Calculated properties

crystal, space group, system, theory, remark, result, experiment
cadmium zinc tin oxide CdZnSn₂O₆, "R3, No. 146", -, PBE, without LO-TO splitting, highest-frequency Γ mode without LO–TO splitting 580 1/cm, -
sodium lithium tantalum oxide NaLiTa₂O₆, "R32, No. 155", -, PBEsol, -, calculated bandgap energy 2.96 eV, -
CSi7, R3, -, GFN1-xTB (tight binding), without LO-TO splitting, highest-frequency Γ mode without LO–TO splitting 571 1/cm, -
Al2NP, P3m1, -, PET-OMAD-S+D3(BJ) (machine-learned potential), -, wavenumber of the lowest-lying optical phonon at the Brillouin zone centre (negative if imaginary) 82.51 1/cm, -
intermetallic FeCo₂Ni₃, "P2/m, No. 10", "+1.5% (001) biaxial strain, out-of-plane dimension fixed", LDA, -, average DOS within approximately ±0.2 eV of the Fermi level 1.099 states/eV per atom; degree of spin polarisation around E_F -63.52 %; largest local magnetic moment (spin contribution) 2.455 μB; total energy per atom referenced to zero strain 8.123 meV per atom; avg. in-plane stress (+ = tension) 8.442 GPa, -
stannite-type CZTSe, -, "biaxial ε_∥ = -1.6%, (110) plane", PBEsol, -, atomic volume 22.3 Å3/atom, unstrained Cu2ZnSnSe4 (I-42m): volume 22.93 Å³/atom (diffraction)
hafnium titanium boride Hf₃TiB₄, "Cmmm, No. 65", -, r2SCAN, -, average DOS within approximately ±0.2 eV of the Fermi level 0.499 states/eV per atom, -
BaCaTi2O6, P4/mmm, +0.8% uniaxial strain along [110], PBE, -, atomic volume 12.4 Å3/atom, -